Computed values

With BEEF-vdW, we obtain for Ti3AlC2 (P63/mmc) a volume per atom of 12.7 Å³/atom.

Calculations on Heusler Rh₂MnGe with OFR2 yield a volume per atom of 13.5 Å³/atom.

With revPBE, we obtain for α-CuN₃ a volume per atom of 32.9 Å³/atom.

Calculations on filled skutterudite CeRu₄P₁₂ with rVV10 yield a volume per atom of 16.1 Å³/atom.

With HSE, we obtain for BaZnOS (Cmcm) a volume per atom of 19.6 Å³/atom. Measurements on BaZnOS (Cmcm) find a volume of 19.47 Å³/atom (240 K, diffraction).

Calculations on Pd(IO₃)₂ (Pbca) with BLYP (remark: it relaxed far from the starting structure) yield a volume per atom of 19.4 Å³/atom. In the lab, it shows a volume of 14.76 Å³/atom (293 K, diffraction).

Calculations on tetragonal Na₃PS₄ with revTPSS yield a volume per atom of 21.5 Å³/atom. Experimentally, it has a volume of 21.44 Å³/atom (300 K, diffraction).

With GGA-PBE, we obtain for UB₄ (P4/mbm) a volume per atom of 9.7 Å³/atom. As measured, it has a volume of 9.96 Å³/atom (diffraction).